ScTiAl6 (P-6m2) was studied in HSE06, where its formation energy per atom equals -0.38 eV/atom.
wurtzite ZnTe (P63mc) (at 1 GPa) was studied in PBEsol, where its cell volume per atom equals 27.4 A^3/atom. Experiment gives ZnTe (P63mc) at ambient pressure a volume of 27.59 Å³/atom (diffraction).